First-principles data

PdCrTe4 in P2/m was studied in HLE17, where its density of states within about 0.2 eV of the Fermi level equals 0.425 states/eV per atom, its spin polarisation near the Fermi level equals 12.07 % and its largest spin moment on one atom equals 3.602 μB.

MnRbSb in P4/nmm (constrained to the RbMnAs lattice) was studied in BEEF-vdW (remark: doubtful: this method may have relaxed the cell to another structure than the given one), where its density of states within about 0.2 eV of the Fermi level equals 0.416 states/eV per atom and its largest spin moment on one atom equals 3.719 μB. As measured, unstrained MnRbSb (P4/nmm) has an ordered moment of 4.22 μB (for Mn, at 9.9 K, by neutron diffraction).

Ni5Co4Cu3 in Pmm2 (under 5 GPa pressure) was studied in r2SCAN meta-GGA, where its volume equals 10.7 Å³/atom.

Ni2Mn2PtFe2 in C2/m was studied in MACE-MPA-0 (machine-learned potential), where its bulk modulus equals 148 GPa.